{"formula": "tetragonal Ba₂FeMoO₆", "sg": "P4/mmm, tetragonal", "xc": "r2SCAN meta-GGA", "computed band gap [eV]": 0.00}
{"formula": "K4Ra2SnAs4", "sg": "P63cm", "xc": "r²SCAN+rVV10", "magnetization M [μB/atom]": 0.00}
{"formula": "tetragonal BaMnS₄", "sg": "I4̄2d, tetragonal", "xc": "r2SCAN meta-GGA", "ΔE_f [eV atom⁻¹]": -1.06}
{"formula": "Ba2CoFeO6", "sg": "C2/m", "xc": "r²SCAN+U", "ΔE_f [eV atom⁻¹]": -2.03}
{"formula": "tetragonal LaCo₉Si₄", "sg": "I4/mcm, tetragonal", "expt.": "band gap = 0 eV (a metal, no gap)", "xc": "r2SCAN meta-GGA", "computed band gap [eV]": 0.00}
{"formula": "KFeS2", "sg": "C2/c", "xc": "DFT (PBE)", "ΔE_f [eV atom⁻¹]": -0.86}
{"formula": "tetragonal Be₂MnF₆", "sg": "I4̄2m, tetragonal", "xc": "DFT (PBE)", "D_calc [g cm⁻³]": 1.53, "signed distance to the hull of all other phases (positive above) [meV/atom]": 41, "energy of cohesion [eV atom⁻¹]": 4.94}
{"formula": "Pm2AsS", "sg": "I41/amd", "xc": "r²SCAN+rVV10", "atomic volume [Å³ per atom]": 24.8}
{"formula": "Rb2CuF6", "sg": "I4/mmm", "xc": "r2SCAN meta-GGA", "remark": "the magnetic order is undecided", "maximum local magnetic moment [Bohr magnetons]": 0.52, "volume magnetization μ_0M [T]": 0.08, "FM stabilisation energy against the most favourable competing order [meV per magnetic atom]": 0.0}
{"formula": "tetragonal V₂O(PO₄)", "xc": "r2SCAN meta-GGA", "maximum spin polarization of the current over all directions [%]": 0.0, "largest altermagnetic splitting between spin-up and spin-down bands [eV]": 0.00, "mean altermagnetic band splitting [eV]": 0.000, "altermagnetic (AM) stabilisation energy ΔE = min(E_non-AM) − min(E_AM) [meV per magnetic atom]": -8.1}
{"formula": "CrVBr4", "sg": "C2/c", "xc": "r²SCAN+U", "D_calc [g cm⁻³]": 4.30, "signed distance to the hull of all other phases (positive above) [meV/atom]": 9}
{"formula": "orthorhombic RbFeZnP₂", "sg": "Cccm, orthorhombic", "case": "transition: Néel", "xc": "r²SCAN fit to orders, Monte Carlo", "Néel temperature T_N from a fit to the energies of magnetic orderings [K]": 606}
{"formula": "L12 LaSn₃", "xc": "r2SCAN meta-GGA", "D_calc [g cm⁻³]": 7.43, "signed distance to the hull of all other phases (positive above) [meV/atom]": 3, "energy of cohesion [eV atom⁻¹]": 3.99, "DOS at E_F [per eV per atom]": 0.71}
{"formula": "trigonal Ce₄U₃O₁₂", "sg": "P3̄m1, trigonal", "xc": "PET-OMat, harmonic, on a structure that the potential relaxed and DFT didn't", "MLIP-predicted lowest ω_opt(Γ) (< 0 if imaginary) [cm⁻¹]": 33, "ML-potential frequency of the top Gamma-point phonon excluding the LO shift [cm⁻¹]": 432, "MLIP-predicted frequency of the softest cell-doubling mode (negative for an unstable mode) [cm⁻¹]": 19, "frequency of the most unstable phonon mode with a machine-learned interatomic potential (negative, or 0 if all modes are stable) [cm⁻¹]": 0, "highest phonon frequency from a machine-learned interatomic potential [cm⁻¹]": 461, "MLIP-predicted mean phonon wavenumber [cm⁻¹]": 249}
{"formula": "SrMg2As2", "sg": "P-3m1", "case": "no spin", "xc": "r2SCAN meta-GGA", "K_0 [GPa]": 52}
{"formula": "AgF2", "sg": "P41212", "xc": "r2SCAN meta-GGA", "FM stabilisation energy against the most favourable competing order [meV per magnetic atom]": -99}